Simulation summary

Task: estimate the r2SCAN+SOC result for stannite copper zinc tin selenide.
Answer: mean atomic volume 23.1 Å3/atom
As measured, Cu2ZnSnSe4 (I-42m) has a volume of 22.93 Å³/atom (diffraction).

Task: estimate the WC result for Bi2S2Se [Immm] (remark: doubtful).
Answer: average electron effective mass 0.16 mₑ

Q: What does PBEsol give for the silver titanium fluoride Ag3TiF7 [R3m]?
A: The elastic stiffness c33 is 108.8 GPa, the elastic stiffness c44 is 18.50 GPa, the Hill-averaged Poisson ratio is 0.405, the longitudinal wave velocity of the polycrystalline aggregate is 3.987 km/s, the transverse acoustic velocity v_T in polycrystalline form is 1.590 km/s and the Debye temperature Θ_D from the average sound velocity is 227.9 K.

Q: What does PET-OMat-S (machine-learned potential) give for La2Fe2MnRhSi4 [C222]?
A: The bulk modulus B is 109 GPa.

Task: estimate the LDA result for CdAlAsSe [R3m].
Answer: theoretical band gap 1.05 eV

Task: estimate the r²SCAN result for PtSbTe [Pmn2_1].
Answer: theoretical density 9.805 g/cm3, mean nearest-neighbour distance 2.699 angstrom, cell length a 4.179 angstrom, lattice constant b 5.477 angstrom, cell parameter along the c axis 6.577 angstrom and average Pt-site bond length (6 nearest neighbors) 2.729 angstrom

Task: estimate the vdW-DF3-opt1 result for the indium gallium aluminum phosphide InGa2AlP4 [P-42m].
Answer: mean atomic volume 21.6 Å3/atom

Task: estimate the r2SCAN+D3(BJ) result for the platinum palladium selenide PtPdSe4 [C2/m] (under biaxial strain of +1.5% in the (100) plane, other dimensions fixed) (remark: without LO-TO splitting).
Answer: ω_max(Γ) 228 cm^-1